{"formula": "ordered Ta0.5Nb0.5WAs4", "sg": "Cm", "xc": "DFT (r2SCAN)", "lattice parameter along the a axis [angstrom]": 13.59, "cell parameter along the b axis [angstrom]": 3.388, "c lattice constant [angstrom]": 9.228, "calculated density [g/cm³]": 9.768, "mean nearest-neighbour distance [angstrom]": 2.579, "lattice angle β of the conventional cell [deg]": 96.71}
{"formula": "cubic LaAlO3", "sg": "Pm-3m", "case": "+1.2% biaxial strain in the (111) plane", "xc": "MACE-MPA-0 (machine-learned potential)", "ΔE vs. the undeformed cell [meV/atom]": 4.289, "mean in-plane stress σ∥ (positive = tensile) [GPa]": 5.064}
{"formula": "Hf2CrN3", "sg": "P-3m1", "case": "+4.5% biaxial strain in the (0001) plane, other dimensions held", "xc": "PBE+rVV10L", "electronic density of states near the Fermi level (within about 0.2 eV) [states/eV per atom]": 0.417, "spin polarization near the Fermi level [%]": -0.60, "maximum atom-resolved spin moment [μ_B]": 1.950, "ΔE vs. the undeformed cell [meV/atom]": 78.02, "mean in-plane stress σ∥ (positive = tensile) [GPa]": 23.83}
{"formula": "ordered Ge0.3Si0.7", "sg": "Cm", "xc": "Tersoff (force field)", "mean atomic volume [Å3/atom]": 20.8}
{"formula": "zinc blende CdSe", "sg": "F-43m", "case": "-0.75% biaxial strain in the (111) plane", "xc": "GW (G0W0@PBE)", "calculated direct gap Eg,dir [eV]": 1.264, "measured": "unstrained CdSe (zincblende, F-43m): band gap = 1.7 eV (300 K)"}
{"formula": "ordered W0.25Mo0.75Se0.5Te1.5", "sg": "P3m1", "xc": "vdW-DF-C09", "calculated direct gap Eg,dir [eV]": 0.690}
{"formula": "ordered BiSbSe1.5Te1.5", "sg": "R3m", "case": "-3% biaxial strain in the (0001) plane, other dimensions held", "xc": "PBE+D3(BJ)", "remark": "doubtful: the gap is so narrow that the bands may be inverted", "harmonic average of the effective mass of holes over crystal directions [m_0]": 0.257}
{"formula": "beta-quartz SiO2", "case": "-0.5% uniaxial strain along [0001]", "xc": "WC", "calculated direct gap Eg,dir [eV]": 5.908, "measured": "unstrained SiO2 (P42/mnm): optical gap = 8.75 eV (single crystal, 290 K, optical absorption threshold)"}
{"formula": "AgSb2Au", "sg": "Cmmm", "xc": "DFT (PBE)", "mean atomic volume [Å3/atom]": 23.8}
{"formula": "ordered In0.75Ga0.25Te0.5Se0.5", "sg": "P3m1", "xc": "PBE+D3", "remark": "doubtful: it includes the strain energy of another functional's geometry", "formation energy [eV per atom]": -0.42}
{"formula": "rock salt MoN", "xc": "PBE+SOC", "electronic density of states near the Fermi level (within about 0.2 eV) [states/eV per atom]": 0.869, "mean Fermi speed [10⁵ m/s]": 5.843}
{"formula": "AuAg3Sn4", "sg": "C2/m", "xc": "DFT (PBE)", "calculated density [g/cm³]": 8.633, "mean nearest-neighbour distance [angstrom]": 2.848, "lattice parameter along the a axis [angstrom]": 13.67, "cell parameter along the b axis [angstrom]": 4.405, "c lattice constant [angstrom]": 7.678, "lattice angle β of the conventional cell [deg]": 124.1}
{"formula": "ordered Ga0.6Al0.4As0.8P0.2", "sg": "R3m", "xc": "r2SCAN+D4", "mean atomic volume [Å3/atom]": 22.1}
{"formula": "GeSi5C6", "sg": "P3m1", "xc": "DFT (PBE)", "harmonic average of the effective mass of holes over crystal directions [m_0]": 0.606}
{"formula": "Y4IrCuZn2", "sg": "R-3m", "xc": "r2SCAN+SOC", "calculated energy gap [eV]": 0.00}
{"formula": "SrSnTi2O6", "sg": "P4mm", "xc": "PBE+U", "remark": "doubtful", "conduction-band effective mass [m_0]": 0.75}
{"formula": "HfZr2SnO8", "sg": "Amm2", "case": "+0.5% biaxial strain in the (010) plane", "xc": "DFT (PBE)", "ΔE vs. the undeformed cell [meV/atom]": 0.272, "mean in-plane stress σ∥ (positive = tensile) [GPa]": 1.020}
{"formula": "BaC2", "sg": "R-3m", "xc": "DFT (PBE)", "relative energy vs. the I4/mmm polymorph [meV/atom]": 79.54}
{"formula": "MnSnO4", "sg": "Cmmm", "xc": "LDA+U", "lowest zone-center optical phonon frequency (negative if imaginary) [cm^-1]": -45.57}
{"formula": "ordered Mg0.25Cd0.25Zn0.5O", "sg": "P3m1", "case": "-2.25% biaxial strain in the (0001) plane", "xc": "HSE06@PBE", "calculated energy gap [eV]": 1.87}
{"formula": "GeSi2O6", "sg": "C222", "xc": "PBE0@PBE", "calculated direct gap Eg,dir [eV]": 7.393}
{"formula": "NbW3Se5Te3", "sg": "Cm", "xc": "PBE+D3(BJ)", "formation energy [eV per atom]": -0.44}
{"formula": "2H-WS2", "sg": "P63/mmc", "xc": "rVV10", "C33 [GPa]": 57.36, "C44 [GPa]": 14.35, "VRH Poisson's ratio": 0.233}
{"formula": "TiS2", "case": "two-dimensional crystal", "xc": "DFT (PBEsol)", "lowest zone-center optical phonon frequency (negative if imaginary) [cm^-1]": 181.0}
{"formula": "CuInO2", "sg": "P4mm", "xc": "PBE+D3(BJ)", "calculated density [g/cm³]": 7.190, "mean nearest-neighbour distance [angstrom]": 2.074, "lattice parameter along the a axis [angstrom]": 3.959, "c lattice constant [angstrom]": 3.099, "⟨dNN⟩ (In site, 4-fold coordination) [angstrom]": 2.338}
{"formula": "SrCeO3", "sg": "P3m1", "xc": "DFT (PBE)", "lattice parameter along the a axis [angstrom]": 3.862, "c lattice constant [angstrom]": 6.083, "calculated density [g/cm³]": 5.828, "mean nearest-neighbour distance [angstrom]": 2.309, "shortest Ce–neighbor distance in the first coordination shell [angstrom]": 2.146, "maximum first-shell bond length around cerium [angstrom]": 2.566, "measured": "SrCeO3 (monoclinic perovskite): density = 5.765 g/cm³ (theoretical density)"}
{"formula": "ordered W0.5Mo0.5O3", "sg": "Cmcm", "case": "-3% biaxial strain in the (001) plane", "xc": "LAK", "calculated direct gap Eg,dir [eV]": 0.818}
{"formula": "GaAlNP", "sg": "P3m1", "xc": "hybrid DFT (HSE06)", "calculated energy gap [eV]": 0.00}
{"formula": "CaPb2Sn3O9", "sg": "P4mm", "xc": "MACE-MPA-0+D3(BJ) (machine-learned potential)", "formation energy [eV per atom]": -1.88}
{"formula": "Zn2Sn2P3As", "sg": "C2", "case": "+2% biaxial strain in the (010) plane", "xc": "PBEsol+U", "harmonic average of the effective mass of holes over crystal directions [m_0]": 0.127}
{"formula": "TiTaAl2", "sg": "Pmmm", "xc": "WC", "electronic density of states near the Fermi level (within about 0.2 eV) [states/eV per atom]": 0.629, "mean Fermi speed [10⁵ m/s]": 4.131}
{"formula": "glaserite-type K1.5Na0.5SeO4", "sg": "P-3m1", "case": "+3% uniaxial strain along [1-100], other dimensions held", "xc": "DFT (r2SCAN)", "remark": "doubtful", "harmonic average of the effective mass of holes over crystal directions [m_0]": 4.933}